Computed values

ordered In0.5Ga0.5P0.75As0.25(010) surface (Cm, #8), slab thickness = 10.1 Å
functional: PBEsol
calculated minimum direct energy gap: 1.371 eV

stannite-type Cu2HgSe4Sn, ruthenium-on-tin substitution, 1 in every 5 substituted
functional: HSE06
calculated largest eigenvalue gap in the neighborhood of the Fermi level: 0.726 eV
calculated E_LUMO − E_HOMO: 0.726 eV
net μ_spin per cell: 0.000 Bohr magnetons
largest local spin magnetic moment μ_spin: 0.002 Bohr magnetons
expt.: undoped Cu2HgSe4Sn (tetragonal, I-42m): band gap = 0.17 eV

W (Pm-3n, #223), substitutional molybdenum impurity (12-fold site), 1 in every 32 substituted
functional: PBEsol
DOS within ~0.4 eV of E_F: 0.448 states/eV per atom

Mg2Au (C2/m)
functional: r²SCAN
calculated band gap: 0.0 eV

Al4La2NiPt3 (P-4m2, #115), neutral interstitial platinum, 30-atom simulation cell
functional: r2SCAN+rVV10
DOS within ~0.4 eV of E_F: 0.624 states/eV per atom

ordered In0.25Al0.25Ga0.5P0.5Sb0.5 (P1, #1)
functional: MS2
remark: doubtful
conduction-band effective mass: 0.18 m0

CaGeIn (P6_3/mmc, #194), tantalum-on-calcium substitution (next to 6 Ge), dopant: Ta, 6.25%
functional: N12
DOS within ~0.4 eV of E_F: 0.337 states/eV per atom

Mn2Fe5Co (P-6m2)
functional: MACE-MPA-0 (machine-learned potential)
bulk modulus B_0: 168 GPa

BaSe3 (Pc), Sb substituting for Se (site 3 of 3), 1 in 24
functional: LDA
remark: doubtful: it includes the strain energy of another functional's geometry
substitution energy: 0.7 eV

HfMoSi6Ti (P2, #3), neutral hafnium-on-molybdenum antisite defect, 36-atom host supercell, chemical potentials taken from the elemental phases
functional: MACE-MPA-0 (machine-learned potential)
E_f: 0.2 eV

K2SnZrSe4 (P2/m), neutral Se vacancy (next to 3 K, 1 Sn and 2 Zr), 32-atom cell
functional: r²SCAN
remark: doubtful: the moment doesn't fit the electron count, so bands are partly filled on this k-mesh
net μ_spin per cell: 0.926 Bohr magnetons
largest local spin magnetic moment μ_spin: 0.180 Bohr magnetons

BaS3 (Aea2, #41)
functional: HSE06
formation enthalpy: -1.2 eV per atom

MoSe4Sn (Cm, #8), two-dimensional crystal, 4-layer
functional: r2SCAN+rVV10
average nearest-neighbor distance ⟨d_NN⟩: 2.573 angstrom
thickness excluding van der Waals radii: 21.88 angstrom
mean interlayer distance: 6.165 angstrom

Ba2SrAu6 (P-31m), neutral Ba vacancy, 27-atom cell
functional: LDA
remark: doubtful: the average over energy may be far from the value at the Fermi level itself, and can even change the other way
DOS within ~0.4 eV of E_F: 0.291 states/eV per atom

Cu2MnS4Si (Pmn2_1, #31)
functional: r2SCAN50
calculated largest eigenvalue gap in the neighborhood of the Fermi level: 5.442 eV
calculated E_LUMO − E_HOMO: 5.442 eV
largest local spin magnetic moment μ_spin: 4.590 Bohr magnetons
expt.: ordered moment = 4.1 μB (for Mn, give or take 0.1, at 2 K, by neutron diffraction, on a powder)

GeNi4Zn3 (I4/mmm, #139)
functional: PBEsol
volume per atom: 12 Å³/atom

HoVO4 (I41/amd), (110) surface, 7.5 Å film
functional: r²SCAN
ionization potential (IP): 7.3 eV

As5Ga5InP (P2, #3), tellurium-on-arsenic substitution (site 3 of 3), 1 in every 10 substituted
functional: BEEF-vdW
remark: doubtful: it includes the strain energy of another functional's geometry
substitution energy: 0.6 eV

Au2MnZn, (110)-cut slab, t ≈ 9 Å, outermost Au atoms replaced with Ag
functional: PBEsol
vacuum work function: 4.5 eV

Cu2Pt7 (P-31m, #162), silver-on-copper substitution, 1 in every 6 substituted
functional: r²SCAN
substitution energy: 0.6 eV

Rh2Yb (Fd-3m, #227)
functional: SCAN+rVV10
remark: 4f moments left out
DOS within ~0.4 eV of E_F: 0.904 states/eV per atom
electron spin polarization in an energy window around E_F: -9.13 %
largest local spin magnetic moment μ_spin: 0.143 Bohr magnetons

AgAuS2 (C2/m, #12)
functional: PBEsol
volume per atom: 20 Å³/atom

C2CdNiO6 (R-3, #148), lithium-on-nickel substitution, 1 in every 7 substituted
functional: GAM
net μ_spin per cell: 13 Bohr magnetons
largest local spin magnetic moment μ_spin: 1.628 Bohr magnetons

LaPdPt4 (P6/mmm, #191)
functional: PET-OMat-S (machine-learned potential)
modulus of rigidity (Hill average): 71.84 GPa
polycrystalline Young's modulus (Hill): 188.1 GPa
elastic stiffness coefficient c11: 251.8 GPa
elastic stiffness coefficient c12: 120.0 GPa
elastic stiffness coefficient c13: 107.7 GPa
elastic stiffness coefficient c33: 307.1 GPa

Cu2Sr2Zn (C2/m, #12), gold-on-copper substitution, 1 in every 14 substituted
functional: SOGGA
DOS within ~0.4 eV of E_F: 0.541 states/eV per atom

As2BIn3Sb2 (P1, #1), germanium-on-indium substitution (site 1 of 3), 1 in every 12 substituted
functional: PBEsol
remark: doubtful
substitution energy: 0.9 eV

infinite-layer CuO2Sr (P4/mmm, #123), barium-on-strontium substitution, 1 in every 8 substituted
functional: r2SCAN+SOC
DOS within ~0.4 eV of E_F: 0.184 states/eV per atom

Al3Ga2In2P7 (P1, #1), neutral indium-on-gallium antisite defect (site 2 of 2), 28-atom simulation cell
functional: r²SCAN
mean outward relaxation of the nearest neighbours around the defect: 0.137 angstrom
largest displacement of a host atom: 0.157 angstrom

Lu4Te3S2O2 (C2)
functional: mTASK
remark: doubtful
conduction-band effective mass: 0.25 m0

K3NaP2O6F2 (P-3m1), neutral Li interstitial, 28-atom cell, from the pure elements
functional: r²SCAN
E_f: 2.0 eV

AlCdMgSc (I4/mmm, #139)
functional: PBEsol
remark: doubtful: the cell and its end members may not have kept one structure
enthalpy of mixing ΔH_mix from the I4/mmm end members Mg2ScCd and Al2ScCd: 30.37 meV per atom

K4O12Zr5 (P-3m1, #164), barium-on-potassium substitution (site 2 of 2), 1 in every 8 substituted
functional: r2SCAN+D3(BJ)
substitution energy: -0.6 eV